First-principles data

formula & space group & case & functional & remark & result & experimental value \\
\hline
spinel CdCr$_{2}$S$_{4}$ & - & - & vdW-DF-cx & - & largest local magnetic moment (spin contribution) 2.905 Bohr magnetons & ordered moment = 3 μB (normal cubic spinel, single crystal, for Cr, 2 K, SQUID magnetometry) \\
Nb5Ga2Sb & I4/mcm & neutral Sb vacancy, 32-atom cell & r2SCAN+SOC & - & density of states N(E) averaged over approximately E$_{F}$ ± 0.4 eV 0.545 states/eV per atom & - \\
MnPdS$_{2}$(11$\bar{2}$0) & R$\bar{3}$m, no. 166 & 7.8 Å slab & r²SCAN & - & mean nearest-neighbour distance 2.301 angstrom; height difference between the highest and lowest nuclei in the film 6.767 angstrom; shortest interatomic distance 2.255 angstrom & - \\
MgCd$_{5}$SeTe$_{5}$ & Pm, no. 6 & arsenic at the tellurium position (site 1 of 5), site fraction 1/10 & HSE & doubtful: the run may have ended in a false, metastable or unconverged electronic or spin state & theoretical widest gap in the density of states around E$_{F}$ 1.382 eV; theoretical occupied-unoccupied gap 0.000 eV & - \\